compound, symmetry, case, functional, remark, result, experiment
W2S3Te, Pmc21, "sheet, 2 layers", r2SCAN+rVV10, -, cleavage energy 0.4 J/m2, -
cubic triiron aluminide (Fe₃Al), Fm-3m, "manganese at the iron position (MnFe) (next to 8 Fe), 1/24 substitution", DFT (PBE), -, average DOS within approximately ±0.4 eV of the Fermi level 1.022 states/eV per atom; spin polarisation of the electronic states near the Fermi level -28.18 %; total spin magnetic moment of the cell 46.52 μ_B; largest atomic spin magnetic moment 2.374 μ_B, -
Hf2ZrTiO8, Pmm2, "neutral Hf vacancy (site 1 of 2), 24-atom cell", DFT (PBE), -, mean radial shift ⟨Δr⟩ of the defect's first neighbours (negative if inward) 0.163 Å; maximum atomic displacement in the host lattice 0.288 Å, -
monoclinic Bi₂Sb₄Te₉, Cm, "nanosheet, 2-layer-thick film", DFT-LDA, -, conduction band minimum below the vacuum level 4.5 eV, -
tetragonal CdZn₄Se₅, I-4m2, "(100) facet, 8.1 Å thin film", Stillinger-Weber (force field), -, surface formation energy 0.9 J/m2, -
cubic rubidium trifluorozincate, -, "aluminum at the zinc position (AlZn), 1/8 substitution", DFT (PBEsol), -, a 4.129 Å; average nearest-neighbor distance at the 6-coordinate dopant site 1.841 Å; ΔV_atom/V_atom 1.357 %, -
TaRu2Al, P4/mmm, -, DFT (PBEsol), "doubtful: the average over energy may be far from the value at the Fermi level itself, and can even change the other way", average DOS within approximately ±0.4 eV of the Fermi level 0.242 states/eV per atom, -
GaIn3N4, P-43m, "neutral Ga vacancy, 32-atom cell, from the pure elements", SevenNet-0 (machine-learned potential), -, E_f 7.3 eV, -
CdCl2-type CoCl2, R-3m, "sheet, 1 layer", HSE03, -, E_vac − E_VBM 8.1 eV, -
cubic barium metastannate, -, -, DFT-LDA, -, Hill-averaged shear modulus G_H 105.0 GPa; aggregate Young's modulus Y (VRH) 260.4 GPa; C11 308.6 GPa; C12 95.57 GPa; C44 104.1 GPa; polycrystalline Poisson's ratio ν (Hill average) 0.239, "shear modulus = 99.9 GPa (polycrystal, 95% dense, ultrasonic pulse-echo), Young's modulus = 244 GPa (powder, ultrasonic pulse-echo), Poisson's ratio = 0.22 (ceramic, 298 K, 95% dense, derived from measured E and G)"
orthorhombic Ga₃As₂Sb, Imm2, -, DFT (PBEsol), -, volume 25 A^3/atom, -
hexagonal Ti₄InC₂Sb, P-6m2, -, RPBE, -, average DOS within approximately ±0.4 eV of the Fermi level 0.517 states/eV per atom, -
melilite-type La₂Si₃N₄O₃, -, "(100) facet, 11.7 Å thin film", DFT (PBEsol), -, surface formation energy 2.3 J/m2, -
monoclinic GeSiO₄, P2₁/c, "neutral oxygen monovacancy (VO) (next to 1 Ge and 2 Si), 36 atoms per supercell, pure elements as reference", revPBE, doubtful: it includes the strain energy of another functional's geometry, E_f 4.6 eV, -
monoclinic Al₄P₃As, Pm, "neutral aluminum on the phosphorus site (AlP) (site 1 of 3), 32 atoms per supercell, pure elements as reference", MACE-MPA-0 (machine-learned potential), -, E_f 3.0 eV, -
monoclinic HfWO₅, Pm, -, r2SCAN meta-GGA, -, ΔH_f -2.8 eV per atom, -
trigonal In₃AsSb₂, P-3m1, "(10-10) facet, 14.2 Å thin film", r2SCAN meta-GGA, doubtful, average DOS within approximately ±0.2 eV of the Fermi level 0.454 states/eV per atom, -
orthorhombic PtNiGe₂, Pmn2₁, "(100) facet, 5.4 Å thin film", DFT (PBEsol), -, vacuum work function 4.6 eV, -
monoclinic K₂Ag₂SiGeO₆, C2, "nickel at the silver position (NiAg) (site 2 of 2), 1/6 substitution", HSE06 hybrid DFT, -, calculated max. energy gap near E_F 1.827 eV; calculated ε(lowest unoccupied) − ε(highest occupied) 1.827 eV; total spin magnetic moment of the cell 1 μ_B; largest atomic spin magnetic moment 0.914 μ_B, -
monoclinic Ca₂InN, P2₁/m, "sulfur at the nitrogen position (SN), 1/8 substitution", DFT-LDA, doubtful: it includes the strain energy of another functional's geometry, substitution energy E_sub -1.8 eV, -
monoclinic FeCoSi₂, P2₁, -, HSE03, -, net magnetic moment μ 0.2 μ_B/atom, -
VW2NbS8, Pmm2, -, optB88-vdW, doubtful: it includes the strain energy of another functional's geometry, ΔH_f -1.0 eV per atom, -
hexagonal HfMoN₂, P-6m2, -, DFT (PBEsol), -, average DOS within approximately ±0.4 eV of the Fermi level 0.558 states/eV per atom, -
monoclinic TiPdSi₂, P2₁/m, -, DFT (PBE), -, average DOS within approximately ±0.2 eV of the Fermi level 0.333 states/eV per atom, -